First-principles data

BiCl3, sheet, +2.4% biaxial strain in its plane; HSE06@PBE; conduction band minimum below the vacuum level: 4.15 eV
orthorhombic Tm3CoAl10 in No. 47; GGA-PBE; mean atomic volume: 19.3 Å³/atom
tetragonal WSi2, (001) biaxial strain, ε = -2.4%; GGA-PBEsol; mean atomic volume: 12.9 Å³/atom [expt.: unstrained WSi2 (I4/mmm): volume 13.48 Å³/atom (diffraction)]
monoclinic CoCu2Ag3In6 in No. 10; GGA-PBEsol (remark: doubtful: it includes the strain energy of another functional's geometry); formation energy per atom: 0.04 eV/atom
cubic RhIrAl2 in No. 225; GGA-PBE; calculated density: 10.63 g/cm^3; mean nearest-neighbour (NN) spacing: 2.607 Å; cell length a: 6.019 Å; average distance from the Rh site to its 8 nearest neighbors: 2.607 Å
monoclinic Mg3CdZn2O6 in No. 8, (001) biaxial strain, ε = -1%; GGA-PBEsol; mean atomic volume: 12.5 Å³/atom
hexagonal Cu2Cd in No. 194, under uniaxial strain of +2% in the [11-20] direction; GGA-PBEsol; average transverse strain: -0.663 %
hexagonal Ga2AlN3 in No. 186; PET-OMat-S+D3(BJ) (machine-learned potential); formation energy per atom: -0.92 eV/atom
trigonal WTiSSe3 in No. 156, (0001) biaxial strain, ε = -1.5%; PBE+D3(BJ); εzz (z normal to the (0001) plane): 0.629 %
tetragonal RuIn3 in No. 136, under uniaxial strain of +3% in the [001] direction; GLLB-SC; computed energy band gap: 0.53 eV
monoclinic BaPI in No. 9; GGA-PBEsol; minimum first-shell distance around Ba: 3.316 Å; maximum distance from Ba to its first-shell neighbors: 3.472 Å
trigonal GeSi2 in No. 156; DFT-LDA; lowest optical phonon frequency at Γ (imaginary shown as negative): 76.19 cm^-1
MnFeNi6 in P4/mmm; MEAM (force field); lowest optical phonon frequency at Γ (imaginary shown as negative): 151.6 cm^-1
cubic Cs2CdPbBr6 in No. 225, (001) biaxial strain, ε = +2%; LAK; computed energy band gap: 2.53 eV
B2 ScRu, pressurized to 8 GPa; GGA-PBEsol; mean atomic volume: 15.2 Å³/atom [expt.: ScRu (Pm-3m) at ambient pressure: volume 16.43 Å³/atom (diffraction)]
cubic VFe in No. 221, using the VRu cell parameters; GGA-PBEsol (remark: doubtful); net magnetization: 0.43 μB/atom [expt.: unstrained VFe (CuZn type, Pm-3m): saturation moment per atom 0.49 μB (0 K, ordered state)]
CoAg in P-6m2; GGA-PBEsol; mean density of states in a window of roughly ±0.2 eV centred on EF: 1.138 states/eV per atom; avg. Fermi velocity vF: 3.027 10⁵ m/s; spin polarization near the Fermi level: -73.41 %; largest on-site spin moment: 1.818 μ_B
orthorhombic PtNi5Si3 in No. 38, (001) biaxial strain, ε = +2.4%; PET-OMat-S (machine-learned potential) (remark: doubtful: it relaxed to a cell whose proportions differ from the given one's by over 8%); mean atomic volume: 12.3 Å³/atom
anti-CdCl2-type Cs2O; PBEsol+D3(BJ); mean atomic volume: 30.0 Å³/atom [expt.: volume 33.10 Å³/atom (diffraction)]
hexagonal LaRe3Si2 in No. 191; r²SCAN (remark: doubtful); mean density of states in a window of roughly ±0.2 eV centred on EF: 0.666 states/eV per atom
orthorhombic Cr2NbN3 in No. 71; LAK; net magnetization: 0.74 μB/atom
Pb2ZrTiO6 in R3m, -1% biaxial strain in the (0001) plane; DFT-LDA; directionally averaged hole effective mass (harmonic mean): 0.610 mₑ
rhombohedral GeSb2Te4 in No. 160; GGA-PBEsol (remark: doubtful: it includes the strain energy of another functional's geometry); total energy with respect to the R-3m structure: -93.87 meV atom⁻¹
orthorhombic HfZrTi2Si8 in No. 21, [100], [001] shear strain component = +1.2%; GGA-PBEsol; mean nearest-neighbour (NN) spacing: 2.583 Å; minimum first-shell distance around Ti: 2.607 Å; maximum distance from Ti to its first-shell neighbors: 2.879 Å